Simulation summary

Li₄CuCl₅ (space group R3m, no. 160)
functional: HSE06
calculated maximum gap around the Fermi energy: 3.697 eV
calculated E_gap (HOMO-LUMO): 3.697 eV

Cu₂CrGaO₄ (space group C2/m, no. 12), Zn_Cu, 1 of 8 replaced
functional: r2SCAN+rVV10
calculated maximum gap around the Fermi energy: 1.054 eV
calculated E_gap (HOMO-LUMO): 0.067 eV
expt.: CuGa0.5Cr0.5O2 (alloy, rhombohedral delafossite, R-3m): optical gap = 3.2 eV (film, 10 K, UV-Vis transmittance)

ordered In₀.₂Al₀.₈As₀.₆Sb₀.₄ (space group Cm, no. 8), In_As× (site 2 of 3), cell size N_atoms = 30
functional: HSE06
remark: doubtful
calculated maximum gap around the Fermi energy: 0.793 eV
total magnetization of the cell: 0.500 μ_B
largest atomic spin magnetic moment: 0.087 μ_B

c-boron nitride, Mn_B, 1 of 27 replaced
functional: DD-RSH-CAM
remark: doubtful
calculated maximum gap around the Fermi energy: 2.169 eV
expt.: undoped BN (zincblende, F-43m): band gap = 6.4 eV (300 K)

tetragonal AGS, B_Ga, 12.5% B substitution
functional: PBEsol
calculated maximum gap around the Fermi energy: 1.123 eV
calculated E_gap (HOMO-LUMO): 1.123 eV
expt.: undoped AgGaS2 (I-42d): band gap = 2.7 eV (300 K, thermal gap)

PbGaBO4 (space group Pnma), neutral B vacancy, 28-atom cell
functional: HSE06
calculated maximum gap around the Fermi energy: 1.472 eV
calculated E_gap (HOMO-LUMO): 1.399 eV
total magnetization of the cell: 3 μ_B
largest atomic spin magnetic moment: 0.783 μ_B

SrCoAsO₆ (space group P312, no. 149), Coᵢ×, cell size N_atoms = 27
functional: HISS
calculated maximum gap around the Fermi energy: 3.860 eV
calculated E_gap (HOMO-LUMO): 3.860 eV
total magnetization of the cell: 3 μ_B
largest atomic spin magnetic moment: 0.955 μ_B

ordered AgIn₀.₅Ga₀.₅O₂ (space group P-3m1, no. 164), Se_O (next to 1 Ag and 3 Ga), 1 of 16 replaced
functional: HSE06
calculated maximum gap around the Fermi energy: 1.726 eV
calculated E_gap (HOMO-LUMO): 1.726 eV

monoclinic CaGe₂O₅, Ta_Ge (6-fold site), 1 of 8 replaced
functional: PBEsol
calculated maximum gap around the Fermi energy: 2.640 eV
calculated E_gap (HOMO-LUMO): 0.000 eV

RuAsSe (space group P2₁, no. 4), Ge_As (site 1 of 2), 1 of 12 replaced
functional: HSE06
remark: doubtful: the run may have ended in a false, metastable or unconverged electronic or spin state
calculated maximum gap around the Fermi energy: 1.480 eV
calculated E_gap (HOMO-LUMO): 0.000 eV

ordered Ga₀.₇₅Al₀.₂₅N (space group P3m1, no. 156), C_N (site 8 of 8), 4.17% C substitution
functional: LDA
remark: doubtful: the moment doesn't fit the electron count, so bands are partly filled on this k-mesh
calculated maximum gap around the Fermi energy: 2.187 eV
calculated E_gap (HOMO-LUMO): 0.000 eV
expt.: Ga0.75Al0.25N (alloy, amorphous): optical gap = 4.1 eV (film, from transmission cutoff near 300 nm, UV-visible transmission)

wurtzite gallium(III) arsenide (space group P6₃mc, no. 186), In_Ga, 1 of 18 replaced
functional: Hartree-Fock
calculated maximum gap around the Fermi energy: 7.383 eV
calculated E_gap (HOMO-LUMO): 7.383 eV
expt.: undoped GaAs (phase not stated): band gap = 1.4 eV (direct, absorption edge)

ilmenite-type nickel titanium oxide
functional: PBE0
remark: not the ground state
calculated maximum gap around the Fermi energy: 4.691 eV
calculated E_gap (HOMO-LUMO): 4.691 eV
largest atomic spin magnetic moment: 1.734 μ_B
expt.: ordered moment = 2.2 μB (trigonal, for Ni, 4.2 K)

LaCuS₂ (space group P2₁/c, no. 14)
functional: SCAN+rVV10
calculated maximum gap around the Fermi energy: 1.518 eV
calculated E_gap (HOMO-LUMO): 1.518 eV

Fr₂RbGaF₆ (space group Fm-3m, no. 225)
functional: HISS
calculated maximum gap around the Fermi energy: 9.052 eV
calculated E_gap (HOMO-LUMO): 9.052 eV

SiS₂ (silicon disulfide) (space group P2₁/c, no. 14), Sn_Si, 1 of 12 replaced
functional: rVV10
calculated maximum gap around the Fermi energy: 2.350 eV
calculated E_gap (HOMO-LUMO): 2.350 eV

TiO2 (space group P3121), Cl substituting for O, 1 in 18
functional: r²SCAN
calculated maximum gap around the Fermi energy: 3.681 eV
calculated E_gap (HOMO-LUMO): 0.000 eV
expt.: undoped TiO2 (anatase, I41/amd): band gap = 3.28 eV (commercial powder, 9 m2/g)

MgCu2SiSe4 (space group Pmn21), B substituting for Cu, 1 in 8
functional: r²SCAN
calculated maximum gap around the Fermi energy: 1.407 eV
calculated E_gap (HOMO-LUMO): 1.407 eV

Ti₃Si₅C₈ (space group Pm, no. 6)
functional: HSE06
calculated maximum gap around the Fermi energy: 1.835 eV
calculated E_gap (HOMO-LUMO): 1.835 eV

Mo4S3Te5 (space group P1), I substituting for S (site 1 of 3), 1 in 6
functional: LDA
calculated maximum gap around the Fermi energy: 0.260 eV
calculated E_gap (HOMO-LUMO): 0.000 eV

BiBO₃ (bismuth orthoborate) (space group P2₁/c, no. 14), Sb_Bi, 1 of 8 replaced
functional: LDA
calculated maximum gap around the Fermi energy: 3.104 eV
calculated E_gap (HOMO-LUMO): 3.104 eV

Cu₂ZnSiSSe₃ (space group P1, no. 1), Cu_Se× (site 2 of 2), cell size N_atoms = 40
functional: HSE06
remark: doubtful
calculated maximum gap around the Fermi energy: 0.984 eV

In₅AlP₅As (space group Cm, no. 8), Se_P (site 1 of 5), 1 of 15 replaced
functional: HSE06
calculated maximum gap around the Fermi energy: 1.290 eV
calculated E_gap (HOMO-LUMO): 0.000 eV

ordered Ga₀.₂₅Al₀.₇₅As (space group R3m, no. 160), V_As× (site 6 of 8), cell size N_atoms = 48
functional: HSE06
remark: doubtful
calculated maximum gap around the Fermi energy: 0.600 eV
total magnetization of the cell: 1 μ_B
largest atomic spin magnetic moment: 0.073 μ_B
expt.: undoped Ga0.25Al0.75As (alloy, F-43m): band gap = 2.0 eV (300 K, indirect, Schottky barrier photoresponse)